r2SCAN+D3(BJ) gives AsHg2I2 (P-1) a calculated direct band gap of 2.053 eV.

sX-LDA predicts that PtN2 (Pa-3) (+1.5% uniaxial strain along [001], other dimensions held) has a calculated direct band gap of 1.875 eV.

r2SCAN+D3(BJ) gives Zr2SnS2Se4 (P3m1) (on the lattice of Zr2TiS2Se4) a calculated direct band gap of 1.111 eV.

When unstrained HfO2 (monoclinic, P21/c) is measured, the smallest direct gap is 5.61 eV (powder, 300 K, diffuse reflectance). GW (G0W0 from r2SCAN) predicts that cotunnite HfO2 (Pnma) (ε_biax = -1.2% in the (001) plane) has a calculated direct band gap of 4.860 eV.

As measured, La2Se3 (I-43d) has a band gap of 2.3 eV. DFT-PBEsol gives La2Se3 (R-3c) a calculated direct band gap of 2.307 eV.

TASK predicts that Sc5GaN6 (P2/m) has a calculated direct band gap of 1.149 eV.

evGW0@r2SCAN predicts that AsAuCaSr (F-43m) has a calculated direct band gap of 0.820 eV.

DFT-HSE06 predicts that CsYS2 (P63/mmc) has a calculated direct band gap of 3.783 eV.

CAM-B3LYP predicts that PbSSeSn (R3m) (at 0.5 GPa) (remark: doubtful: it relaxed to a cell whose proportions differ from the given one's by over 8%) has a calculated direct band gap of 3.230 eV.

CAM-B3LYP predicts that Ag2ScBO4 (I-4) (+1.2% shear strain between [100] and [001]) has a calculated direct band gap of 6.147 eV.

DFT-HSE06 gives Pb2S2SeSn (P3m1) a calculated direct band gap of 0.454 eV and a directionally averaged hole effective mass (harmonic mean) of 0.110 m_0.

WC gives GaAlB2N4 (Amm2) a calculated direct band gap of 3.128 eV.